First-principles data

L12 ZrPt3 (space group #221), +0.75% biaxial strain in the (001) plane; HSE06 hybrid DFT; calculated band gap Eg 0.00 eV
MgCdO2 (space group #160); DFT (PBEsol); volume 13.9 A^3/atom
RuPdO4 (space group #65); r2SCAN meta-GGA; near-Fermi-level density of states (DOS, window half-width ≈ 0.4 eV) 0.574 states/eV per atom
TiWPtAl3 (space group #38); HSE06 hybrid DFT; Debye characteristic temperature from elastic data 409.0 K
Cd3HgZn2Te5Se (space group Cm); Stillinger-Weber (force field); volume 30.9 A^3/atom
Sc4BiSb3 (space group #65); AM05; formation energy from the elements -0.88 eV atom⁻¹
SnSiO4 (space group #65), +3% biaxial strain in the (010) plane; r2SCAN meta-GGA; volume 10.4 A^3/atom
W2IrNiCu2Al2 (space group P-4m2); r2SCAN meta-GGA; near-Fermi-level density of states (DOS, window half-width ≈ 0.2 eV) 0.726 states/eV per atom
MgZnO2 (space group P3m1), +1.5% uniaxial strain along [0001]; r2SCAN meta-GGA; strain energy 0.887 meV atom⁻¹; uniaxial stress (+ tensile, − compressive) 1.940 GPa
YGaOSe2 (space group #129); DFT (PBEsol); volume 19.0 A^3/atom
Au2HgSiTe4 (space group #121); r2SCAN meta-GGA (remark: without LO-TO splitting); maximum zone-center phonon frequency (no LO-TO splitting) 326 1/cm
WSO2 (space group Cmmm); r2SCAN+SOC; volume 18.2 A^3/atom
3R beta-CuCNS (space group R3m); PET-OMat-S+D3(BJ) (machine-learned potential); volume 16.7 A^3/atom [measured: CuCNS (Pbca): volume 16.53 Å³/atom (diffraction)]
Li6AsSb (space group #187); PET-OMAD-S (machine-learned potential); modulus of rigidity (Hill average) 25.35 GPa; aggregate Young's modulus Y (VRH) 59.71 GPa; elastic stiffness c11 77.76 GPa; elastic stiffness c12 18.22 GPa; elastic stiffness c13 0.32 GPa; elastic stiffness c33 84.96 GPa
Pb5SSe2Te2 (space group #160); HSE06 hybrid DFT; volume 30.8 A^3/atom
MgScAg2 (space group Fm-3m), on the lattice of MgScCu2; HSE06 hybrid DFT; calculated band gap Eg 0.00 eV
6H-ZnS; r2SCAN meta-GGA; min. optical phonon freq. at Γ (imag. as negative) 43.14 1/cm; relative permittivity εr (electronic contribution, averaged over directions) 5.416; mean long-wavelength refractive index 2.327; ne − no 0.008 [measured: ZnS (phase not stated): refractive index 2.356 (Ag-activated); ZnS (wurtzite, P63mc): size of the birefringence 0.02; ZnS (zincblende, F-43m): electronic permittivity 5.35]
Y4P3Sb (space group #65); PET-OMat-S (machine-learned potential); formation energy from the elements -1.49 eV atom⁻¹
Ba2ZnO2Cl2 (space group #12); DFT (PBEsol); CBM effective mass 0.44 m_0
Ti2CAs (space group #160); DFT (PBEsol) (remark: without LO-TO splitting); maximum zone-center phonon frequency (no LO-TO splitting) 614 1/cm
HfMo2O8 (space group P-3m1), -1.2% biaxial strain in the (0001) plane; HSE06+D3; calculated minimum direct energy gap 4.941 eV; strain energy 1.939 meV atom⁻¹; mean in-plane stress (negative in compression) -1.602 GPa
Ba2GeSe4 (space group Ama2); r2SCAN meta-GGA; volume 32.9 A^3/atom [measured: Ba2GeSe4 (P21/m): volume 30.72 Å³/atom (diffraction)]
Ag2O3 (space group Fdd2), -2% biaxial strain in the (100) plane; r2SCAN meta-GGA (remark: without LO-TO splitting); maximum zone-center phonon frequency (no LO-TO splitting) 599 1/cm
Ti2N2S (space group #139); DFT (PBEsol); modulus of rigidity (Hill average) 37.10 GPa; aggregate Young's modulus Y (VRH) 102.6 GPa; elastic stiffness c11 188.8 GPa; elastic stiffness c12 141.9 GPa; elastic stiffness c13 107.5 GPa; elastic stiffness c33 219.3 GPa